[LAK] rhombohedral bismuth telluride (R-3m, #166): compression modulus = 21 GPa; vs observed: bulk modulus = 28.1 GPa (powder, equation-of-state fit below 3.2 GPa)
[PBEsol] Mg7Si4O14(OH)2 (C2): compression modulus = 139 GPa; vs observed: Mg1.75SiH0.5O4 (alloy, wadsleyite, Imma): bulk modulus = 153 GPa (single crystal, hydrous; K0' fixed at 4, single-crystal X-ray diffraction)
[HSE06] hcp cadmium (P6₃/mmc, #194): compression modulus = 49 GPa; vs observed: bulk modulus = 47.1 GPa
[LDA] NiLaO₂ (P4/mmm, #123): compression modulus = 183 GPa